DFT-HSE06 run on CuTaO3 in C2/m finished: calculated band gap = 2.88 eV [experimental value: CuTaO3 (R-3c): band gap 2.23 eV (powder, diffuse reflectance)]
DFT-r2SCAN run on Ba2CoWO6 in Fm-3m, (100) surface finished: surface energy σ = 1.18 J m⁻²
r2SCAN+rVV10 run on HfMo2O8 in P-31c finished: mean atomic volume = 15.2 A^3/atom
DFT-r2SCAN run on CaFe2O4-type BaLa₂O₄(0 1 0) finished: F adsorption energy with the functional used in this calculation = -0.445 eV